Experiment gives unstrained BaTiO3 (Amm2) a volume of 12.87 Å³/atom (diffraction). We ran r2SCAN on orthorhombic BaTiO₃ (under biaxial strain of -1.2% in the (100) plane) and found that its V/N is 13 Å^3/atom. When hexagonal LiNbNCl in P6̄m2 (at 12 GPa) is calculated with PBE, the calculated bandgap energy is 0.0 eV. In experiments on KMnF3 (perovskite, Pm-3m), the ordered moment is 5.1 μB (for Mn, neutron diffraction). When cubic perovskite KMnF₃ (FM spin arrangement) is calculated with PBEsol, the largest local magnetic moment (spin contribution) is 4.145 Bohr magnetons. We ran LDA on hexagonal zirconium silicide (Zr₅Si₃) in P6₃/mcm (at the lattice parameters of Ta₅Si₃) and found that its average DOS within approximately ±0.4 eV of the Fermi level is 0.462 states/eV per atom. We ran PBEsol on monoclinic Mg₂GeO₂S₂ in Cm and found that its calculated E_g^dir is 1.041 eV. Experimentally, CdVO3 (Pnma) has a net moment of 0.2 μB/atom (roughly, at 2 K, by SQUID magnetometry, on a polycrystal). We ran revTPSS on orthorhombic cadmium vanadium oxide (CdVO₃) in Cmcm (relaxed from Cmcm) and found that its magnetic moment is 0.2 Bohr magnetons per atom. Experiment gives Na2Ti2Sb2O (I4/mmm) a volume of 20.40 Å³/atom (diffraction). We ran PBE on Na2Ti2Sb2O in I4/mmm and found that its V/N is 21 Å^3/atom. When orthorhombic intermetallic W₂IrPt in Pmm2 ([010] axis strained uniaxially by +3%) is calculated with MACE-MPA-0 (machine-learned potential), the energy relative to the unstrained structure is 18.89 meV/atom and the uniaxial normal stress (compression negative) is 12.87 GPa. We ran optB88-vdW on a two-dimensional crystal of iron sulfide (FeS) (+1.5% in-plane uniaxial strain perpendicular to the shortest lattice vector, other dimensions fixed) and found that its work function φ is 4.9 eV. We ran PBEsol on orthorhombic ordered NiGe₀.₅Si₀.₅ in Pmc2₁ (under biaxial strain of +2.4% in the (001) plane) and found that its lattice parameter along the a axis is 3.507 Å, its lattice parameter b is 5.761 Å, its unit cell dimension c is 5.074 Å, its density ρ is 7.066 g/cm³, its mean nearest-neighbour distance is 2.303 Å and its shortest center-to-vertex distance in the Ge coordination polyhedron is 2.326 Å. We ran PET-OMAD-S (machine-learned potential) on monoclinic WMoGe₂Si₂ in Cm (under biaxial strain of +2.4% in the (010) plane) and found that its energy relative to the unstrained structure is 20.02 meV/atom and its average in-plane stress (tensile positive) is 9.042 GPa. Experimentally, PdFe (disordered fcc, Fm-3m) has a saturation moment per atom of 1.5 μB (298 K, atomically disordered). When monoclinic intermetallic PdFe in C2/m is calculated with PBE, the magnetic moment is 1.6 Bohr magnetons per atom. We ran PBE on cubic intermetallic TiCo₂Be in Fm3̄m and found that its V/N is 11 Å^3/atom. We ran PBE on cubic potassium rubidium vanadium fluoride (KRbVF₆) in F4̄3m and found that its V/N is 22 Å^3/atom. We ran LDA on tetragonal strontium niobium tungsten oxide (Sr₂NbWO₆) in P4/m (at 8 GPa) and found that its average DOS within approximately ±0.2 eV of the Fermi level is 0.221 states/eV per atom. We ran rSCAN on cubic intermetallic NbCo in Pm3̄m and found that its average DOS within approximately ±0.4 eV of the Fermi level is 0.566 states/eV per atom and its largest local magnetic moment (spin contribution) is 1.574 Bohr magnetons. We ran r2SCAN on LuTiSeO6 in P312 (remark: doubtful: the average over energy may be far from the value at the Fermi level itself, and can even change the other way) and found that its average DOS within approximately ±0.2 eV of the Fermi level is 0.494 states/eV per atom. We ran PBE on monoclinic yttrium tantalum niobium oxide (Y₂TaNbO₈) in P2 ([010] axis strained uniaxially by -1.5%) and found that its V/N is 12 Å^3/atom. When Ni (Fm-3m) is measured, the Debye temperature is 390 K (295 K). We ran PBEsol on Ni and found that its Debye temperature Θ_D from the average sound velocity is 516.7 K. When hexagonal intermetallic Hf₃Pt in P6₃/mmc (at 2.5 GPa) is calculated with LDA (VWN), the average DOS within approximately ±0.2 eV of the Fermi level is 1.017 states/eV per atom. Experiment gives CrTe (P63/mmc) a saturation moment per atom of 1.25 μB. We ran r2SCAN on NaCl-type CrTe and found that its magnetic moment is 2.0 Bohr magnetons per atom. When monoclinic intermetallic Fe₂NiCu in Cm is calculated with PBE, the average DOS within approximately ±0.2 eV of the Fermi level is 0.771 states/eV per atom, the mean magnitude of the group velocity on the Fermi surface is 3.217 10⁵ m/s, the spin polarization near the Fermi level is -34.22 % and the largest local magnetic moment (spin contribution) is 2.403 Bohr magnetons. We ran rev-vdW-DF2 on 1T-HfSe₂ and found that its formation energy per atom is -1.4 eV atom⁻¹. When monoclinic CuGaSSe in Cc ((100) biaxial strain, ε_∥ = +2.4%, ε_⊥ = 0) is calculated with PBE, the mean nearest-neighbour distance is 2.386 Å, the shortest center-to-vertex distance in the Se coordination polyhedron is 2.479 Å and the d_max from Se to its first coordination shell is 2.518 Å. When trigonal indium gallium arsenide (InGa₂As₃) in P3m1 (under biaxial strain of +1.6% in the (101̄0) plane) is calculated with PBEsol, the energy relative to the unstrained structure is 4.528 meV/atom and the average in-plane stress (tensile positive) is 1.927 GPa. When orthorhombic rubidium tantalum oxide (RbTaO₃) in Amm2 is calculated with r2SCAN, the formation energy per atom is -2.8 eV atom⁻¹. We ran r2SCAN on Sr2OCl2 in Cmmm and found that its density ρ is 3.619 g/cm³, its mean nearest-neighbour distance is 2.706 Å, its lattice parameter along the a axis is 5.064 Å, its lattice parameter b is 13.68 Å, its unit cell dimension c is 3.473 Å and its average nearest-neighbor distance at the 2-coordinate Sr site is 2.412 Å. We ran PBE on Sr2HfRuO6 in I4/m (+2.25% shear strain between [110] and [001]) (remark: doubtful: the cells may differ in a second way, such as a distortion that only some of them made, so their differences needn't come from the stated change) and found that its average DOS within approximately ±0.2 eV of the Fermi level is 0.284 states/eV per atom, its spin polarization near the Fermi level is -98.94 %, its energy relative to the unstrained structure is 0.532 meV/atom and its shear stress is 1.177 GPa. We ran RPBE on rhombohedral tin zinc telluride (SnZnTe₂) in R3̄m and found that its average DOS within approximately ±0.2 eV of the Fermi level is 0.241 states/eV per atom, its mean magnitude of the group velocity on the Fermi surface is 6.283 10⁵ m/s, its Voigt–Reuss–Hill shear modulus is 19.25 GPa, its VRH-averaged elastic modulus E is 50.81 GPa, its elastic stiffness coefficient c11 is 68.57 GPa and its elastic stiffness coefficient c12 is 37.41 GPa. We ran r2SCAN on cubic strontium lead zirconium oxide (Sr₂PbZrO₆) in Fm3̄m (at 5 GPa) and found that its electron effective mass m* is 0.38 m_e. We ran vdW-DF-cx on trigonal intermetallic AuInSn₂ in P3̄m1 and found that its V/N is 26 Å^3/atom. When rutile GeO2 in P42/mnm (started as Pnnm) is calculated with SCAN, the total energy with respect to the rutile-type structure is -0.01 meV/atom.